Calculations on copper substituting for zinc (Cu_Zn) (4-fold site) in lanthanum zinc nitride (LaZn3N3) in P6_3/mmc (substituted fraction x = 1/18) with r2SCAN (remark: doubtful: the moment doesn't fit the electron count, so bands are partly filled on this k-mesh) yield a total magnetization of the cell of 0.525 Bohr magnetons and a maximum local spin moment of 0.155 Bohr magnetons.
With PBEsol, we obtain for the (100) surface of HfGeSi2O8 in Cmm2 (9.2 Å film) a specific surface energy of 1.10 J/m2.
With r²SCAN+rVV10, we obtain for the (11-20) surface of SrNiH6 in R-3m (7.0 Å film) an electron affinity χ of 3.47 eV.
Calculations on a neutral native calcium interstitial (Ca_i) in Ca2Pt3InAl4 intermetallic in P-4m2 (30-atom host supercell) with TASK yield an electronic density of states near the Fermi level (within about 0.4 eV) of 0.393 states/eV per atom.
Calculations on antimony substituting for tellurium (Sb_Te) (next to 2 Cd and 2 Zn) in cadmium zinc telluride (CdZnTe2) in C2 (16.7% Sb doping) with LDA yield a theoretical largest gap near EF of 0.539 eV and a theoretical energy gap between occupied and unoccupied states of 0.000 eV.
Calculations on a neutral native silicon interstitial (Si_i) in scandium silicide (Sc3Si5) in P31m (scandium-rich, 24 atoms/cell) with MACE-MPA-0 (machine-learned potential) yield a ΔEf of 2.34 eV.
With HSE06, we obtain for MgZn2SSe2 in P3m1 a unit-cell edge length a of 4.016 Å, a c-axis length of 9.886 Å, a calculated density of 4.150 g/cm^3, a mean nearest-neighbor separation of 2.448 Å and a minimum atomic pair distance r_min of 2.424 Å.
With MACE-MPA-0 (machine-learned potential), we obtain for yttrium zirconium antimonide (Y2ZrSb3) in I4/mmm (remark: without LO-TO splitting) a highest-frequency Γ mode without LO–TO splitting of 179 cm^-1.
With r2SCAN, we obtain for a neutral aluminum vacancy (V_Al) (next to 3 As and 1 P) in In2Al3PAs4 in R3m (40 atoms per supercell, pure elements as reference) a ΔEf of 4.28 eV.
Calculations on Cu2ZnSiS4 in Pmn21 with PET-OMat-S+D3(BJ) (machine-learned potential) yield a cell volume per atom of 17.6 Å^3/atom. In the lab, it shows a volume of 18.26 Å³/atom (296 K, diffraction).
With HSE06, we obtain for lithium silver oxide (Li5AgO4) in C2/m (remark: doubtful: two programs disagree under PBEsol) a theoretical energy band gap of 3.08 eV.
With HSE12, we obtain for sodium nickel oxide (NaNiO2) in Pmmn a theoretical energy band gap of 0.00 eV.
Calculations on calcium bismuth oxide (Ca4Bi6O13) in Amm2 with DD-RSH-CAM yield a theoretical largest gap near EF of 3.729 eV and a theoretical energy gap between occupied and unoccupied states of 3.729 eV. In experiments on Ca4Bi6O13 (Amm2), the band gap is 2.82 eV (powder, diffuse reflectance).
With PBEsol, we obtain for the (110) face of manganese iron germanide (Mn2FeGe) in F-43m (4.0 Å slab) a mean nearest-neighbor separation of 2.483 Å, a slab thickness between the outermost nuclei of 2.973 Å and a minimum atomic pair distance r_min of 2.450 Å.
Calculations on a neutral Ti-on-Ir antisite in Ti2CrIr in P4/mmm (32-atom cell) with r²SCAN+rVV10 (remark: doubtful: the average over energy may be far from the value at the Fermi level itself, and can even change the other way) yield an electronic density of states near the Fermi level (within about 0.4 eV) of 0.947 states/eV per atom.
With PBEsol, we obtain for a neutral Co-on-Fe antisite (14-fold site) in Fe3Co4Pt in I4/mmm (32-atom cell) an electronic density of states near the Fermi level (within about 0.4 eV) of 0.866 states/eV per atom, a spin polarization near the Fermi level of -51.80 %, a total magnetization of the cell of 60.51 Bohr magnetons and a maximum local spin moment of 2.874 Bohr magnetons.
With PBEsol, we obtain for silver gold cadmium oxide (AgAuCdO4) in P-1 (remark: doubtful) a direction-averaged hole mass mh (harmonic mean) of 2.498 m_0.
Calculations on the (11-20) face of SrMgGa4 intermetallic in P6/mmm (9.1 Å slab) with mBEEF (remark: doubtful) yield an electronic density of states near the Fermi level (within about 0.2 eV) of 0.439 states/eV per atom.
Calculations on germanium substituting for aluminum (Ge_Al) (site 1 of 2) in TiPd4Al3 intermetallic in R-3m (substituted fraction x = 1/12) with HSE06 yield a substitutional energy of 1.53 eV.
Calculations on chlorine substituting for oxygen (Cl_O) (1-fold site) in SeO2 in P2_12_12_1 (substituted fraction x = 1/16) with rVV10 yield a total magnetization of the cell of 1 Bohr magnetons and a maximum local spin moment of 0.200 Bohr magnetons.
Calculations on the (101) surface of Cs2RuO2Cl4 in I4/mmm (11.6 Å film) with HISS+SOC yield a theoretical energy band gap of 3.96 eV.
Calculations on the (101) surface of EuFe2Si2 in I4/mmm (3.6 Å film) with r2SCAN yield an electronic density of states near the Fermi level (within about 0.2 eV) of 0.794 states/eV per atom, a spin polarization near the Fermi level of 65.22 % and a maximum local spin moment of 6.361 Bohr magnetons.
Calculations on a neutral antimony vacancy (V_Sb) (site 3 of 3) in InGa5As3Sb3 in Pmm2 (24 atoms per supercell, pure elements as reference) with LDA (remark: doubtful: it includes the strain energy of another functional's geometry) yield a ΔEf of 2.82 eV.
With HSE06, we obtain for Pb substituting for Si in FeSi in Pm-3m (1 in 16) a substitutional energy of 5.89 eV.
Calculations on zinc substituting for aluminum (Zn_Al) in Hf2PtAl2 intermetallic in P4/mbm (substituted fraction x = 1/16) with optB88-vdW (remark: doubtful: it includes the strain energy of another functional's geometry) yield a substitutional energy of 0.74 eV.
Calculations on barium vanadium fluoride (BaV2F12) in P1 with r²SCAN+D3(BJ) yield a unit-cell edge length a of 4.851 Å, a b lattice parameter of 5.267 Å, a c-axis length of 9.701 Å, a calculated density of 3.631 g/cm^3, a mean nearest-neighbor separation of 1.840 Å and an average interlayer spacing of 9.415 Å.
With HISS, we obtain for Sc3PtAu2In3 intermetallic in P31m an electronic density of states near the Fermi level (within about 0.4 eV) of 0.276 states/eV per atom.
Calculations on Si substituting for Sb (site 3 of 3) in In6AsSb5 in P-1 (1 in 10) with r²SCAN+SOC yield an electronic density of states near the Fermi level (within about 0.4 eV) of 0.512 states/eV per atom.
Calculations on tin substituting for antimony (Sn_Sb) in yttrium gallium antimonide (YGa2Sb) in P4/mmm (substituted fraction x = 1/8) with r2SCAN yield a substitutional energy of 0.11 eV.
Calculations on a neutral silver-on-palladium antisite (Ag_Pd) in PdAg3 intermetallic in P6_3/mmc (24-atom host supercell) with r2SCAN yield an average outward breathing displacement of the defect's nearest neighbours of 0.014 Å and a max. displacement of host atoms of 0.016 Å.
With HSE06, we obtain for HfTi2GeO8 in Immm a theoretical Eg^dir of 3.516 eV.
Calculations on a Sc4ZnC2Bi(11-20) slab in P-6m2 (5.0 Å slab) with PBEsol yield a WF of 3.46 eV.